Simulation summary

Sc$_{2}$GaAlS$_{6}$ (Cm, No. 8) by DFT (r2SCAN) → density 3.101 g/cm³, mean distance to the nearest neighbour 2.382 Å, lattice constant a 14.45 Å, lattice constant b 3.684 Å, lattice constant c 7.951 Å, β of the conventional cell 106.4 °
Lu2YSc3O9 (P3m1), +1.5% biaxial strain in the (0001) plane by hybrid DFT (HSE06) → calculated band gap 5.05 eV
PtPd (R-3m), on the lattice of CoPd by DFT-PBE → mean distance to the nearest neighbour 2.621 Å, mean distance from the Pt site to its 12 nearest neighbours 2.671 Å
NbTa$_{2}$O$_{6}$ (P-3m1, No. 164), under biaxial strain of +2.4% in the (0001) plane, other dimensions fixed by revPBE → calculated band gap 0.00 eV
LiAuSn$_{2}$ (P-3m1, No. 164), -1.5% [0001] uniaxial strain by TPSS (remark: doubtful) → energy relative to the unstrained cell 0.790 meV/atom
PbHgSeTe (P3m1, No. 156) by PET-OMat-S (machine-learned potential) → formation energy -0.26 eV per atom
ordered Ga$_{0.25}$Al$_{0.75}$N (Cm, No. 8), -1.2% (001) biaxial strain by DFT-PBEsol → calculated smallest direct gap 3.550 eV [experiment: Ga0.25Al0.75N (alloy, wurtzite, P63mc): band gap = 5.25 eV (film, 300 K, deep-UV photoluminescence)]
ordered W$_{0.75}$Mo$_{0.25}$O$_{3}$ (P4mm, No. 99), -2% (001) biaxial strain by PET-OMat-S (machine-learned potential) → energy relative to the unstrained cell 16.07 meV/atom, mean in-plane stress, positive in tension -8.943 GPa
CdZnTe2 (P-4m2), -1% biaxial strain in the (001) plane by DFT-PBE (remark: doubtful) → static dielectric constant 12.5
BaPSe3 (P21/c) by DFT-PBE → hole mass (harmonic mean over directions) 1.093 m_e
Ni9Al3C (P4/mmm), at 6 GPa by DFT-PBE → density of states within about 0.4 eV of the Fermi level 0.617 states/eV per atom
MgZn$_{5}$O$_{6}$ (P3m1, No. 156), +2% (0001) biaxial strain by HSE06@PBE → calculated band gap 2.80 eV
TaNbMo$_{2}$C$_{2}$ (P3m1, No. 156) by DFT (r2SCAN) → formation energy -0.40 eV per atom
Sc$_{3}$Y$_{2}$GaN$_{6}$ (R3, No. 146) by DFT-PBE → hole mass (harmonic mean over directions) 0.561 m_e, shear modulus (Hill average) 49.87 GPa, Young's modulus (Hill average) 132.8 GPa, elastic constant C11 208.3 GPa, elastic constant C12 152.2 GPa
1T-TaSe$_{2}$ by optB88-vdW → lowest optical phonon at the zone centre (negative if imaginary) 142.5 cm⁻¹
K3Cl2Br (P3m1) by MACE-MPA-0+D3(BJ) (machine-learned potential) → volume 32.7 Å³ per atom
rock-salt CaS by PET-OMAD-S (machine-learned potential) → longitudinal speed of sound in a polycrystal 6.554 km/s, transverse speed of sound in a polycrystal 3.870 km/s, elastic Debye temperature 453.2 K
ordered Hf$_{0.2}$Ti$_{0.8}$N (Immm, No. 71) by DFT-PBE → volume 10.2 Å³ per atom
SnPtS$_{4}$ (C2/m, No. 12) by DFT (LDA) (remark: doubtful: it includes the strain energy of another functional's geometry) → formation energy -0.54 eV per atom
InB$_{7}$N$_{8}$ (Cmm2, No. 35), under 8 GPa by DFT (LDA) → volume 8.3 Å³ per atom
LiBSe$_{2}$ (Cm, No. 8), under 15 GPa by DFT-PBE → volume 14.9 Å³ per atom
ordered Sc$_{0.5}$Al$_{0.5}$N (P-3m1, No. 164) by DFT (r2SCAN) → calculated smallest direct gap 1.770 eV
Zr2CN (P4/mmm) by DFT-PBEsol → lattice constant a 3.263 Å, lattice constant c 4.611 Å, density 7.050 g/cm³, mean distance to the nearest neighbour 2.306 Å
Ag12Sn3Sb (Pmm2), -1.5% uniaxial strain along [100] by revTPSS (remark: doubtful) → density of states within about 0.4 eV of the Fermi level 0.252 states/eV per atom